{"compound": "Ga4In3Sb6As", "space_group": "Cm", "method": "PET-OMat-S (machine-learned potential)", "Voigt–Reuss–Hill shear modulus [GPa]": 23.51, "Hill Young's modulus EH [GPa]": 59.06, "Hill-averaged Poisson ratio": 0.256, "empirically estimated Vickers hardness [GPa]": 3.549, "polycrystalline longitudinal elastic wave velocity vl [km s⁻¹]": 3.661, "transverse acoustic velocity vT in polycrystalline form [km s⁻¹]": 2.096}
{"compound": "Si2CP4", "space_group": "Aea2", "method": "PET-OMat-S (machine-learned potential)", "formation energy [eV per atom]": 0.3}
{"compound": "MoV2CrN4", "space_group": "P3m1", "system": "ordered, space group P3m1, 4% unlike pairs", "method": "r²SCAN", "formation energy [eV per atom]": -0.9}
{"compound": "Sc2SSe2", "space_group": "Immm", "method": "SCAN", "direction-averaged hole mass mh (harmonic mean) [m0]": 0.334}
{"compound": "Mn3Al3SiGe2", "space_group": "Aem2", "method": "MACE-MPA-0 (machine-learned potential)", "transverse acoustic velocity vT in polycrystalline form [km s⁻¹]": 3.729, "Debye temperature ΘD from the average sound velocity [K]": 527.6}
{"compound": "CaRhFeAsP", "space_group": "Imm2", "method": "WC", "density of electronic states g(E) within roughly 0.2 eV on either side of the Fermi level [states/eV per atom]": 0.459}
{"compound": "HfZrCu2Ga2", "space_group": "P-6m2", "system": "-1% uniaxial strain along [0001]", "method": "optB88-vdW", "density of electronic states g(E) within roughly 0.4 eV on either side of the Fermi level [states/eV per atom]": 0.673}
{"compound": "HfN", "space_group": "P63/mmc", "system": "started as P63/mmc", "method": "HSE06", "volume per atom [Å³ per atom]": 12, "measured": "HfN (Fm-3m): volume 11.53 Å³/atom (diffraction)"}